{"compound": "tungsten trisulphide", "space_group": "No. 130", "method": "DFT (r2SCAN)", "calculated band gap [eV]": 1.0}
{"compound": "Zr2PtNiSn2", "space_group": "R3m", "system": "+3% uniaxial strain along [1-100], other dimensions held", "method": "GW (G₀W₀@PBE)", "calculated smallest direct gap [eV]": 1.223}
{"compound": "ordered Hf0.5Zr0.5O2", "space_group": "No. 65", "system": "+1.5% biaxial strain in the (001) plane", "method": "hybrid DFT (HSE06)", "calculated band gap [eV]": 5.1}
{"compound": "zirconium orthosilicate", "space_group": "No. 216", "method": "DFT (r2SCAN)", "volume [Å³/atom]": 23, "lab value": "ZrSiO4 (I41/amd): volume 10.93 Å³/atom (diffraction)"}
{"compound": "CdZnSi2O6", "space_group": "R3", "system": "+3% biaxial strain in the (0001) plane", "method": "DFT (PBEsol)", "remark": "doubtful", "hole mass (harmonic mean over directions) [m_e]": 3.635}
{"compound": "Mg2SiGeO6", "space_group": "No. 8", "method": "DFT (PBE)", "volume [Å³/atom]": 10}
{"compound": "CdCo3Mn4O12", "space_group": "No. 204", "method": "PBE+U", "volume [Å³/atom]": 10}
{"compound": "scandium orthotantalate", "space_group": "No. 115", "method": "DFT (PBEsol)", "calculated band gap [eV]": 2.5}
{"compound": "Bi2Sb2Se3Te3", "space_group": "No. 8", "system": "at 1.5 GPa", "method": "DFT (LDA)", "remark": "doubtful: the gap is so narrow that the bands may be crossed or inverted", "calculated band gap [eV]": 0.1}
{"compound": "antifluorite dimagnesium plumbide", "system": "at 2 GPa", "method": "DFT (PBE)", "calculated band gap [eV]": 0.0}
{"compound": "GaAlBP3", "space_group": "No. 186", "method": "r²SCAN+D3(BJ)", "density of states within about 0.4 eV of the Fermi level [states/eV per atom]": 0.314}
{"compound": "VCl3", "system": "sheet", "method": "DFT (r2SCAN)", "ionization energy [eV]": 6.5}
{"compound": "ordered Ge0.125Si0.875C", "space_group": "No. 156", "method": "HSE06@PBE", "calculated band gap [eV]": 2.9}
{"compound": "LaZn", "space_group": "No. 221", "method": "DFT (PBEsol)", "volume [Å³/atom]": 25, "lab value": "volume 26.37 Å³/atom (diffraction)"}
{"compound": "Fe6GaSn", "space_group": "No. 187", "system": "at 7.5 GPa", "method": "DFT (PBEsol)", "density of states within about 0.2 eV of the Fermi level [states/eV per atom]": 0.565, "spin polarisation near the Fermi level [%]": -29.65, "largest spin moment on one atom [μB]": 2.185}
{"compound": "Na2TiWO6", "space_group": "No. 146", "method": "HSE03", "calculated band gap [eV]": 3.3}
{"compound": "Ba2CoSe2O6Cl2", "space_group": "No. 58", "system": "-1.5% uniaxial strain along [010]", "method": "DFT (PBEsol)", "remark": "doubtful", "calculated band gap [eV]": 0.4}
{"compound": "Ti5MoAl10", "space_group": "No. 99", "method": "PET-OMat-S (machine-learned potential)", "bulk modulus [GPa]": 112}
{"compound": "CdAlInTe4", "space_group": "No. 82", "system": "at 3 GPa", "method": "DFT (PBE)", "volume [Å³/atom]": 32}
{"compound": "rutile hafnium dioxide", "system": "-3% uniaxial strain along [100]", "method": "WC", "energy relative to the unstrained cell [meV/atom]": 4.590, "uniaxial stress, positive in tension [GPa]": -3.754}
{"compound": "ordered Ga0.5Al0.5P", "space_group": "No. 156", "method": "DFT (PBE)", "volume [Å³/atom]": 21}
{"compound": "In3GaAl2P6", "space_group": "P3m1", "system": "+3.38% shear strain between [11-20] and [0001]", "method": "DFT (PBEsol)", "mean electron effective mass [m_e]": 0.13}
{"compound": "PdPt2Te3", "space_group": "No. 36", "method": "PET-MAD-S 1.6 (machine-learned potential)", "volume [Å³/atom]": 22}
{"compound": "MgCdSn2O6", "space_group": "No. 31", "system": "-0.75% biaxial strain in the (001) plane", "method": "DFT (PBEsol)", "remark": "doubtful", "hole mass (harmonic mean over directions) [m_e]": 2.713}
{"compound": "WZ indium(III) phosphide", "system": "+3.6% uniaxial strain along [0001]", "method": "Vashishta (force field)", "volume [Å³/atom]": 26, "lab value": "unstrained InP (F-43m): volume 25.27 Å³/atom (diffraction)"}
{"compound": "Nb3MoO8", "space_group": "No. 65", "system": "-2% biaxial strain in the (100) plane", "method": "DFT (r2SCAN)", "net magnetic moment [μB/atom]": 0.2}
{"compound": "PbFCl-type calcium hydride bromide", "system": "+2% biaxial strain in the (001) plane", "method": "r²SCAN+D3(BJ)", "remark": "without LO-TO splitting", "highest zone-center phonon frequency [cm-1]": 1023}
{"compound": "wurtzite Si0.5Ge0.5", "space_group": "No. 186", "method": "DFT (PBEsol)", "bulk modulus [GPa]": 82}
{"compound": "PbSnCO", "space_group": "No. 156", "method": "optB88-vdW", "calculated band gap [eV]": 0.0}
{"compound": "In2GaPSb2", "space_group": "No. 44", "method": "DFT (LDA)", "bulk modulus [GPa]": 55}
{"compound": "rock salt tin monotelluride", "space_group": "No. 225", "system": "+2.25% biaxial strain in the (0001) plane", "method": "LDA (VWN)", "calculated band gap [eV]": 0.0, "lab value": "unstrained SnTe (NaCl type, Fm-3m): band gap 0.18 eV (at L)"}
{"compound": "GaAl3P3As", "space_group": "R3m", "system": "+2.4% uniaxial strain along [0001], other dimensions held", "method": "r²SCAN+D3(BJ)", "hole mass (harmonic mean over directions) [m_e]": 0.323}